{"compound": "Pd2AuIn", "space_group": "Fm-3m, cubic", "system": "at p = 5 GPa", "method": "DFT-PBEsol", "computed energy gap [eV]": 0.0}
{"compound": "Ga3AsSb2", "space_group": "I-4m2, tetragonal", "method": "hybrid DFT (HSE06)", "computed energy gap [eV]": 0.7}
{"compound": "NaYbS2", "space_group": "R-3m, rhombohedral", "method": "mBJ+SOC", "remark": "4f levels left out", "computed energy gap [eV]": 3.5, "measured": "optical gap = 2.7 eV (roughly, at an unstated temperature, by optical absorption)"}
{"compound": "SnSi2O6", "space_group": "C222, orthorhombic", "system": "cell parameters taken from GeSi2O6", "method": "HSEsol", "computed energy gap [eV]": 5.2}
{"compound": "indium monosulfide", "space_group": "I4/mcm, tetragonal", "system": "cell parameters taken from InSe", "method": "DFT-PBEsol", "computed energy gap [eV]": 0.2, "measured": "unstrained InS (orthorhombic, Pnnm): band gap = 2.07 eV (4.2 K)"}
{"compound": "Ge4SSe3", "space_group": "Pm, monoclinic", "method": "DFT (LDA)", "computed energy gap [eV]": 0.7, "measured": "GeS0.25Se0.75 (alloy, Pnma): band gap = 1.27 eV (nanostructure, diffuse reflectance)"}
{"compound": "PbSnO2", "space_group": "P4mm, tetragonal", "method": "HSE06@PBE", "computed energy gap [eV]": 1.1}
{"compound": "GeSb2S2Te2", "system": "nanosheet, biaxial in-plane strain ε = -0.8%", "method": "rVV10", "computed energy gap [eV]": 0.8}
{"compound": "rutile hafnium oxide", "method": "GLLB-SC", "computed energy gap [eV]": 6.9, "measured": "HfO2 (monoclinic, P21/c): band gap = 5.7 eV"}
{"compound": "WMoO5", "space_group": "Amm2, orthorhombic", "system": "biaxial ε∥ = +3.6%, (001) plane", "method": "DFT-PBEsol", "computed energy gap [eV]": 0.0}
{"compound": "WSeTe", "space_group": "P-6m2, hexagonal", "method": "DFT-PBE", "computed energy gap [eV]": 0.6}
{"compound": "Pb2SnTi3O9", "space_group": "P-3m1, trigonal", "method": "HSEsol", "computed energy gap [eV]": 2.4}
{"compound": "Al4Sb3P", "space_group": "P-43m, cubic", "system": "cell parameters taken from Al4As3P", "method": "r2SCAN+D3(BJ)", "computed energy gap [eV]": 0.8}
{"compound": "GaNbTe4", "space_group": "P2/m, monoclinic", "method": "DFT (LDA)", "computed energy gap [eV]": 0.0}
{"compound": "GeSn3O8", "space_group": "P312", "method": "DFT (r2SCAN)", "computed energy gap [eV]": 2.9}
{"compound": "IrNi3GeSi3", "space_group": "Pm, monoclinic", "system": "biaxial ε∥ = +1.5%, (001) plane", "method": "revPBE", "computed energy gap [eV]": 0.0}
{"compound": "AlInO3", "space_group": "R32, rhombohedral", "method": "BLYP", "computed energy gap [eV]": 2.6}
{"compound": "MgSnO2", "space_group": "P4mm, tetragonal", "method": "DFT (LDA)", "computed energy gap [eV]": 1.6}
{"compound": "cubic cesium lead bromide", "space_group": "Pm-3m, cubic", "method": "GW (G₀W₀@PBE)", "computed energy gap [eV]": 2.5}
{"compound": "GeSi3", "space_group": "Cm, monoclinic", "method": "SCAN", "computed energy gap [eV]": 0.5}
{"compound": "Ga2AlP2As", "space_group": "P3m1, trigonal", "method": "HSE03", "computed energy gap [eV]": 1.8}
{"compound": "Sn4S2SeTe", "space_group": "Pm", "method": "HSE06@PBE", "computed energy gap [eV]": 0.6}
{"compound": "silver bromide", "space_group": "Cmcm, orthorhombic", "system": "cell parameters taken from InBr", "method": "DFT-PBE", "computed energy gap [eV]": 1.0, "measured": "unstrained AgBr (Fm-3m): band gap = 2.7 eV (indirect)"}
{"compound": "In3P2As", "space_group": "P3m1, trigonal", "method": "GW (G₀W₀@PBE)", "computed energy gap [eV]": 0.7}
{"compound": "GeHfO4", "space_group": "Cmmm, orthorhombic", "method": "r2SCAN0", "computed energy gap [eV]": 4.3}
{"compound": "YSc2N3", "space_group": "P4/mmm, tetragonal", "system": "biaxial ε∥ = -0.75%, (100) plane", "method": "hybrid DFT (HSE06)", "computed energy gap [eV]": 0.8}
{"compound": "Ga5AlSb6", "space_group": "P3m1, trigonal", "method": "DFT-PBE", "remark": "doubtful: the gap is so narrow that the bands may be crossed or inverted", "computed energy gap [eV]": 0.1}
{"compound": "švenekite (calcium dihydrogen arsenate)", "method": "DFT-PBE", "computed energy gap [eV]": 3.8}
{"compound": "ScInN2", "space_group": "C2/m", "method": "WC", "computed energy gap [eV]": 1.2}
{"compound": "Hf3TiSe4Te4", "system": "nanosheet", "method": "rSCAN", "computed energy gap [eV]": 0.0}
{"compound": "h-boron nitride", "space_group": "P63/mmc, hexagonal", "system": "uniaxially strained by +1% along [11-20]", "method": "HSE06@PBE", "computed energy gap [eV]": 4.8, "measured": "unstrained BN (h-BN, P63/mmc): band gap = 6.1 eV"}
{"compound": "Sc2InGaO6", "space_group": "R3, rhombohedral", "system": "biaxial ε∥ = -2.25%, (0001) plane", "method": "HSEsol", "computed energy gap [eV]": 5.6}